trigonal Si5Ge (P3m1, #156)
functional: DFT (PBEsol)
cell volume per atom: 20.4 Å3/atom

monoclinic ScPO4 (scandium phosphate) (P2_1/c, #14), keeping the ScSbO4 lattice
functional: DSH
computed band gap: 4.84 eV
lab value: unstrained ScPO4 (I41/amd): optical gap 7.5 eV (powder, exciton peak in VUV luminescence excitation spectrum)

tetragonal SnV2 (I4/mmm, #139), at 9 GPa
functional: rVV10
computed band gap: 0.00 eV

trigonal Al2Cu3PdZr2 (P3m1, #156)
functional: MACE-MPA-0 (machine-learned potential)
remark: without LO-TO splitting
ω_max(Γ): 297 cm⁻¹

hexagonal CaBaAs2 (P-6m2, #187)
functional: PET-OMat-S+D3(BJ) (machine-learned potential)
elastic constant C44: 26.47 GPa
Poisson's ratio (Hill): 0.294
polycrystalline P-wave velocity: 3.836 km s⁻¹
v_t (polycrystal): 2.072 km s⁻¹
Debye temperature (elastic): 219.6 K

Rh2CuAl3 (P3m1)
functional: PET-MAD-S 1.6 (machine-learned potential)
enthalpy of formation: -0.29 eV/atom

monoclinic Ga2B2As3Sb (Cm, #8)
functional: PET-OMAD-S (machine-learned potential)
bulk modulus K: 84 GPa

orthorhombic ZnAuRuZr (Pmmm, #47)
functional: DFT (PBEsol)
remark: without LO-TO splitting
ω_max(Γ): 217 cm⁻¹